Computed values

Within DFT-PBEsol, FrRbNaSb [P-3m1] is found to have a lowest ω$_{opt}$(Γ) (< 0 if imaginary) of 30.16 cm-1.

Mg2AgAl [P63/mmc] was studied in DFT-r2SCAN, where its formation energy per atom equals -0.09 eV atom⁻¹.

tetragonal intermetallic Ru$_2$PtNiAl$_4$ [P4mm] was studied in PBEsol+DMFT, where its largest lasting magnetic moment of any d shell in the paramagnetic regime equals 0.091 μB, its largest instantaneous d-electron local moment equals 1.366 μB and its mass enhancement m*/m equals 1.121.

orthorhombic zirconium niobium oxide Zr$_3$NbO$_8$ [Pmm2] was studied in DFT-r2SCAN, where its N(E) within ~0.4 eV of E$_F$ equals 0.330 states/eV per atom.

Within HSE12s, orthorhombic intermetallic CoRuAgCu [Pmm2] (remark: doubtful: it relaxed to a cell whose proportions differ from the given one's by over 8%) is found to have a magnetization M of 1.12 Bohr magnetons per atom.

Within PET-OMAD-S (machine-learned potential), tetragonal intermetallic Sc$_5$RhPt$_4$ [P4/mmm] is found to have an elastic stiffness c44 of 58.98 GPa, a Poisson's ratio ν$_H$ in the Hill approximation of 0.367, a polycrystalline longitudinal elastic wave velocity v$_l$ of 4.214 km s⁻¹, a transverse sound velocity v$_t$ of the polycrystalline aggregate of 1.931 km s⁻¹ and a θ$_D$ from elastic constants of 251.6 K.

Within PET-OMat-S (machine-learned potential), wurtzite zinc sulphide [P6$_3$mc] is found to have an isotropic shear modulus μ (Hill approximation) of 34.83 GPa, an E$_{VRH}$ of 90.18 GPa, an elastic stiffness c11 of 122.9 GPa, an elastic stiffness c12 of 54.38 GPa, an elastic stiffness c13 of 41.34 GPa and an elastic stiffness c33 of 138.3 GPa. When it is measured, the shear modulus is 33.3 GPa (single crystal), the Young's modulus is 87.3 GPa (single crystal), the C11 is 124 GPa (single crystal, ultrasonic), the C12 is 59 GPa (single crystal, ultrasonic), the C13 is 50.9 GPa and the C33 is 140.8 GPa.

Hf2Pd3Au4 [C2/m] (+1.6% uniaxial strain along [010]) was studied in DFT-PBEsol, where its V/N equals 16.6 A^3/atom.

Within PET-OMat-S (machine-learned potential), tetragonal intermetallic VMn$_8$ [I4/mmm] is found to have a lowest ω$_{opt}$(Γ) (< 0 if imaginary) of -57.18 cm-1.

Sc2PtAgAl4 [Amm2] was studied in DFT-PBEsol, where its V/N equals 17.3 A^3/atom.

hexagonal intermetallic RhCo$_6$Pt [P$\bar{6}$m2] was studied in PBEsol+DMFT, where its largest lasting magnetic moment of any d shell in the paramagnetic regime equals 0.820 μB, its largest instantaneous d-electron local moment equals 1.648 μB and its mass enhancement m*/m equals 2.103.

tetragonal cesium lithium chloride CsLi$_2$Cl$_3$ [P$\bar{4}$m2] was studied in AM05, where its bulk modulus equals 19 GPa.